monoclinic MoTa₂Ge₂Si₄ in C2 by r²SCAN => volume 14.6 Å³ per atom
orthorhombic Ni₂NbTa in Imma by vdW-DF2 => formation energy -0.23 eV per atom
CuPt₂Co, (110) slab, approximately 8 Å thick, with Ir on the outermost Co sites by r²SCAN => net magnetic moment 0.57 μB per atom
cubic FeBaO₃ by GGA-PBEsol => net magnetic moment 0.70 μB per atom [lab value: saturation moment per atom = 0.7 μB (cubic perovskite, powder, in a saturating field, magnetisation)]
orthorhombic Mg₅S₃Se₂ in Immm by GGA-PBEsol => calculated band gap 1.92 eV
TaCoNi in I4mm, (100) surface, 7.8 Å film by MVS => density of states within about 0.2 eV of the Fermi level 0.745 states/eV per atom, spin polarisation near the Fermi level -20.09 %, largest spin moment on one atom 1.564 μB
orthorhombic CoPS in Pmn2₁, (110) surface, thickness t = 13.3 Å by r²SCAN => mean distance to the nearest neighbour 2.163 Å, distance between the film's outermost nuclei 11.59 Å, shortest distance between two atoms 2.109 Å
trigonal In₂GeSTe₂ in P3m1 by PET-OMAD-S (machine-learned potential) => formation energy -0.26 eV per atom
orthorhombic Mo₃W₂Nb in Cmmm by r²SCAN => density of states within about 0.2 eV of the Fermi level 0.445 states/eV per atom
tetragonal YBaB₁₂ in P4/mmm by HSE12s+SOC => density of states within about 0.4 eV of the Fermi level 0.062 states/eV per atom
orthorhombic Sb₂OS₂ in Cmc2₁, (110) surface, thickness t = 11.1 Å by HSEsol => calculated band gap 2.18 eV
trigonal Al₉CoMoNb in P312, neutral Nb antisite on the Al site (Nb_Al) (site 1 of 4), supercell size: 36 atoms, reference: pure elements by PET-OMat-S (machine-learned potential) => formation energy 0.04 eV
monoclinic SiSe₂ in P2₁/c by r2SCAN+D3(BJ) => formation energy -0.50 eV per atom [lab value: SiSe2 (phase not stated): formation enthalpy = -177.6 kJ/mol (single crystal, 298.15 K, fluorine combustion calorimetry)]
hexagonal AlTa₃C₂ in P6₃/mmc, P-on-C substitution (P_C), site fraction 1/16 by GGA-PBEsol => density of states within about 0.4 eV of the Fermi level 0.240 states/eV per atom
monoclinic Zn₂Cd₃SeTe₂S₂ in Pm by GGA-PBEsol => volume 26.6 Å³ per atom
hexagonal CuYbSb in P6₃mc by GGA-PBEsol => lattice constant a 4.456 Å, lattice constant c 7.220 Å, density 9.585 g/cm³, mean distance to the nearest neighbour 2.728 Å, shortest distance between two atoms 2.632 Å [lab value: a = 4.452, c = 7.995 Å (GaGeLi type)]